DFT results

When InPO4 (Cmcm) is measured, the volume is 11.75 Å³/atom (diffraction). When CrVO4-type InPO4 is calculated with r²SCAN+D3(BJ) (remark: doubtful: it relaxed to a cell whose proportions differ from the given one's by over 8%), the volume is 11.3 Å³ per atom.
We ran r2SCAN on LaYO2 (space group R-3m, No. 166) (under 3 GPa pressure) and found that its lattice constant a is 3.808 Å, its lattice constant c is 19.39 Å, its density is 5.316 g/cm³, its mean distance to the nearest neighbour is 2.231 Å, its shortest distance from Y to its first shell of neighbours is 2.159 Å and its longest distance from Y to its first shell of neighbours is 2.159 Å.
We ran vdW-DF3-opt2 on Sn2TiS2Se4 (space group P3m1, No. 156) and found that its computed smallest direct gap is 0.275 eV.
When Ga5N2As3 (space group I-4m2) is calculated with r2SCAN, the lattice constant a is 3.713 Å, the lattice constant c is 25.30 Å, the density is 5.727 g/cm³ and the mean distance to the nearest neighbour is 2.224 Å.